LaGeAl (P6₃/mmc) by PBEsol -> density 5.779 g/cc, average nearest-neighbor distance ⟨dNN⟩ 2.739 Å, a-axis lattice constant 4.272 Å, cell length c 8.672 Å, ⟨dNN⟩ (Ge site, 3-fold coordination) 2.467 Å
Ta₄Au (Fmmm) by EAM (force field) (remark: doubtful: it relaxed to a cell whose proportions differ from the given one's by over 8%) -> Hill shear modulus 50.57 GPa, Young's modulus E in the Hill approximation 137.9 GPa, νH 0.363, isotropic aggregate VP 3.744 km/s, polycrystalline transverse sound velocity 1.734 km/s, Debye temperature (elastic) 221.2 K
ordered In₀.₇₅Al₀.₂₅As (Pmm2) by LDA (remark: doubtful: the gap is so narrow that the bands may be crossed or inverted) -> computed Eg 0.14 eV
PbZnBr₂I₂ (C2/m) by DD-PBE0 -> computed Eg (direct) 3.623 eV
BaSi (Pnma) by PET-OMat-S (machine-learned potential) -> formation enthalpy -0.42 eV per atom [experiment: BaSi (Cmcm): formation enthalpy -100.2 kJ/mol (powder, Knudsen effusion vapour pressures)]
PbCd5Te6 (R3) by r2SCAN -> directional harmonic mean hole mass ⟨1/mh*⟩⁻¹ 0.748 m0
orthorhombic Cu₂GeSe₃ by r2SCAN-L -> D(E) averaged from about 0.2 eV below to about 0.2 eV above EF 0.143 states/eV per atom
SrPtWO₆ (P312) by LDA -> bulk modulus B 110 GPa
ScCuSi (P6₃/mmc), (0001) in-plane biaxial strain of -1.6% by PET-MAD-S 1.6 (machine-learned potential) -> lowest optical phonon frequency at Γ (imaginary shown as negative) -106.8 1/cm
Ca2Zn2S3Se (Pm) by PBEsol -> bulk modulus B 53 GPa
Ag₂AuTlTiTe₄ (P-42m) by HSE12 -> computed Eg (direct) 2.292 eV, C11 40.59 GPa, C12 24.12 GPa, C13 24.36 GPa, C33 42.44 GPa, C44 2.08 GPa
ordered GaP₀.₈Sb₀.₂ (I-4m2), with the lattice vectors of Ga₅As₄Sb by TASK -> computed Eg (direct) 1.247 eV
CdZn2S2Se (I-4m2), on the lattice of MgZn2S2Se by HSE06 -> computed Eg (direct) 2.586 eV
ZrTiZn (I4mm), with the lattice vectors of ZrTiAg by r2SCAN -> D(E) averaged from about 0.2 eV below to about 0.2 eV above EF 1.125 states/eV per atom, Fermi velocity averaged over the Fermi surface 2.618 10⁵ m/s
PbSi5 (C2/m), +2.4% biaxial strain in the (001) plane, other dimensions held by PET-OMAD-S (machine-learned potential) -> lowest optical phonon frequency at Γ (imaginary shown as negative) 43.11 1/cm
HfTiC (Pmn21) by PBEsol+DMFT -> largest persistent d-electron local moment in the paramagnet 0.121 Bohr magnetons, max. instantaneous d moment 1.555 Bohr magnetons, effective mass enhancement 1.078